{"compound": "HfN", "space_group": "#225", "system": "on the lattice of HfC", "method": "r2SCAN", "density of states within about 0.2 eV of the Fermi level [states/eV per atom]": 0.327, "mean Fermi velocity [10⁵ m/s]": 10.37, "Drude plasma energy (mean over directions) [eV]": 8.802, "resistivity times mean free path, ρλ (mean over directions) [10⁻¹⁶ Ω m²]": 6.942, "experiment": "HfN (Fm-3m): plasma energy 7.3 eV (film, 295 K, Drude-Lorentz fit to published optical spectra)"}
{"compound": "PbS₂", "space_group": "#136", "method": "LDA", "volume [Å³ per atom]": 26.1}
{"compound": "Pt2Si", "space_group": "I4/mmm", "system": "+2.25% uniaxial strain along [100]", "method": "PBEsol", "lattice constant c [Å]": 5.909, "density [g/cm³]": 15.07, "mean distance to the nearest neighbour [Å]": 2.447, "shortest distance from Pt to its first shell of neighbours [Å]": 2.447, "longest distance from Pt to its first shell of neighbours [Å]": 2.976, "mean transverse strain [%]": -0.888, "experiment": "unstrained Pt2Si (I4/mmm): a = 3.933, c = 5.91 Å; unstrained Pt2Si (α, ZrH2 type, I4/mmm): density 15.196 g/cm³ (at 34 at.% Si, X-ray density)"}
{"compound": "InAlSb₂", "space_group": "#160", "system": "on the lattice of GaAlSb2", "method": "LDA", "calculated smallest direct gap [eV]": 0.974}
{"compound": "B3N2P", "space_group": "I-4m2", "system": "-2% biaxial strain in the (100) plane", "method": "PBEsol", "lattice constant c [Å]": 11.62, "density [g/cm³]": 3.443, "mean distance to the nearest neighbour [Å]": 1.643, "shortest distance from N to its first shell of neighbours [Å]": 1.596, "longest distance from N to its first shell of neighbours [Å]": 1.628, "strain normal to the (100) plane [%]": 0.695}
{"compound": "Y₄Se₃S", "space_group": "#221", "method": "PET-OMAD-S (machine-learned potential)", "volume [Å³ per atom]": 22.3}
{"compound": "L12 TiPd₃", "method": "PBEsol", "bulk modulus [GPa]": 208}
{"compound": "wurtzite MgSe", "method": "PET-OMAD-S (machine-learned potential)", "elastic constant C44 [GPa]": 10.34, "Poisson's ratio (Hill average)": 0.393, "longitudinal speed of sound in a polycrystal [km/s]": 4.409, "transverse speed of sound in a polycrystal [km/s]": 1.852, "elastic Debye temperature [K]": 210.1}